Computed values

monoclinic ZnSiS$_{3}$ in Cc, #9 / DFT-PBEsol / average distance from Zn to its 4 nearest neighbors 2.336 Å
WS2, sheet, two layers, turned 180°, S over W / DFT (LDA) / ionisation energy 5.51 eV
monoclinic MnCoAs$_{4}$ in P2/m, #10 / SevenNet-0 (machine-learned potential) / formation enthalpy -0.33 eV per atom
CoO2, sheet, two layers, turned 180°, O over Co / LDA+U / net magnetization 0.33 μB per atom
BiSbSe2Te, sheet, two layers, turned 180°, Se over Sb / PBE+D3(BJ) / conduction band minimum below the vacuum level 4.67 eV
SnGeTeSe in Cm, 2 + 2 superlattice / PET-MAD-S 1.6 (machine-learned potential) / θ$_{D}$ from elastic constants 189.3 K
chalcopyrite AgGaSe$_{2}$ / DFT-PBEsol / formation enthalpy -0.41 eV per atom [expt.: formation enthalpy -239.4 kJ/mol (298 K, EMF)]
GeC, sheet / SCAN / calculated minimum direct energy gap 2.262 eV
rhombohedral Nb$_{4}$CNO$_{2}$ in R$\bar{3}$m, #166, 1 + 1 superlattice / DFT-PBEsol / calculated density 8.031 g/cc / mean nearest-neighbour (NN) spacing 2.174 Å / lattice parameter a 3.190 Å / unit-cell parameter c 30.24 Å / average distance from C to its 6 nearest neighbors 2.142 Å / average distance from N to its 6 nearest neighbors 2.119 Å
trigonal ZrSSe in P3m1, #156 / PBE+D3(BJ) / G$_{H}$ 26.86 GPa / Young's modulus (Voigt–Reuss–Hill average) 65.21 GPa / elastic tensor component C$_{11}$ 124.0 GPa / elastic tensor component C$_{12}$ 25.23 GPa / elastic tensor component C$_{13}$ 9.38 GPa / elastic tensor component C$_{33}$ 47.26 GPa
Cd2SeSO8 in Amm2, No. 38, periodic 1/1 multilayer / MACE-MPA-0 (machine-learned potential) / V/N 14.6 A^3/atom
HfVO4 in Cmmm, 1 + 1 superlattice / DFT-PBE / largest on-site spin moment 0.834 μB
monoclinic ordered Si$_{0.5}$Ge$_{0.5}$Te$_{0.5}$S$_{1.5}$ in P2, #3, 2 + 2 superlattice / optB88-vdW (remark: doubtful) / directionally averaged hole effective mass (harmonic mean) 1.740 m_0
siderite (FeCO3) in R-3c / DFT-PBEsol / net magnetization 0.80 μB per atom
GaAs / DFT-PBEsol / V/N 23.2 A^3/atom [expt.: volume 22.59 Å³/atom (diffraction)]
hexagonal InMnO$_{3}$ in P6$_{3}$/mmc, #194 / DFT-PBEsol (remark: not the ground state) / formation enthalpy -1.62 eV per atom
monoclinic CaBrCl in P2/m, #10, 1 + 1 superlattice / DFT-r2SCAN / electron effective mass m* 0.72 m_0
HfSe$_{2}$, two-dimensional structure, two layers, turned 180°, Se over Hf / DFT (LDA) (remark: doubtful) / ionisation energy 5.70 eV
cubic perovskite BaTiO$_{3}$ / DFT-PBE / calculated E$_{g}$ 1.77 eV [expt.: band gap 3.41 eV (thermal gap from high-temperature equilibrium conductivity (above 600 C), conductivity minimum vs PO2)]
WSSe, sheet, two layers, parallel, S over Se / r²SCAN+D3(BJ)+SOC (remark: doubtful) / conduction band minimum below the vacuum level 3.43 eV
GaS, two-dimensional structure, two layers, parallel, S over Ga / PBE+D3(BJ) / conduction band minimum below the vacuum level 3.91 eV
CdBr$_{2}$, two-dimensional structure, two layers, parallel, Br over a deeper Br / LDA+SOC / calculated E$_{g}$ 2.61 eV
rhombohedral ordered Sn$_{0.25}$Ge$_{0.75}$Te$_{0.5}$Se$_{0.5}$ in R3m, #160, 2 + 2 superlattice / PET-OMat-S (machine-learned potential) / θ$_{D}$ from elastic constants 193.3 K
Sn4SSeTe2 in Pm / GLLB-SC / electron effective mass m* 0.25 m_0